First-principles data

In experiments on Cs3AlTe3 (P21/c), the volume is 44.95 Å³/atom (293 K, diffraction). At the r2SCAN+rVV10 level, monoclinic Cs3AlTe3 (P21/c) shows a volume of 44 Å³/atom.
According to r2SCANh, tetragonal VMo2O6 (P42/mnm) has a volume of 11 Å³/atom.
According to r²SCAN, tetragonal K2SrF4 (I-42d) has a volume of 16 Å³/atom.
At the HSE06+D3 level, InGaSeS2 (Cmc21) shows a volume of 22 Å³/atom.